Q: What does PW91 give for wurtzite indium arsenide (space group P6_3mc, No. 186) (remark: without LO-TO splitting)?
A: The highest phonon wavenumber at q = 0 (without LO–TO splitting) is 201 cm⁻¹.
Experiment gives InAs (P63mc) a highest zone-centre phonon of 217.2 cm⁻¹ (nanostructure, 78 K, Raman scattering).

Q: What does DFT (PBEsol) give for CrPbO4 (space group Cmmm) (-0.5% biaxial strain in the (001) plane)?
A: The electronic density of states near the Fermi level (within about 0.2 eV) is 0.433 states/eV per atom, the spin polarization near EF is 97.01 %, the maximum atom-resolved spin moment is 1.987 μB, the E_strained − E_unstrained is 0.657 meV/atom and the average in-plane stress (σxx + σyy)/2 (tensile > 0) is -1.270 GPa.

Task: estimate the DFT (PBEsol) result for MgCdSSe (space group R3m, No. 160) (+2.4% uniaxial strain along [0001]).
Answer: mean transverse strain ε_trans -0.710 %

Q: What does optB88-vdW give for 1T-PtSe2 (space group P-3m1) (remark: doubtful: it relaxed to a cell whose proportions differ from the given one's by over 8%)?
A: The mean atomic volume is 21.8 A^3/atom.
As measured, it has a volume of 20.18 Å³/atom (diffraction).

Q: What does LAK give for TiMoS2Se2 (space group P3m1, No. 156) (on the lattice of WMoS2Se2)?
A: The electronic density of states near the Fermi level (within about 0.2 eV) is 0.103 states/eV per atom.

Task: estimate the DFT (PBEsol) result for TaNbCrC3 (space group Imm2, No. 44).
Answer: ρ 9.709 g/cm3, ⟨dNN⟩ 2.143 Å, lattice parameter a 3.094 Å, lattice parameter b 4.371 Å, c 9.155 Å and average distance from the Cr site to its 6 nearest neighbors 2.148 Å

Q: What does PBE+D3(BJ) give for 6H-SiC (space group P63mc)?
A: The ΔE (vs. P63/mmc phase) is -615.8 meV/atom.

Q: What does DFT (PBE) give for tungsten disilicide (space group Fm-3m, No. 225)?
A: The mean atomic volume is 17.0 A^3/atom.
In the lab, WSi2 (I4/mmm) shows a volume of 13.48 Å³/atom (diffraction).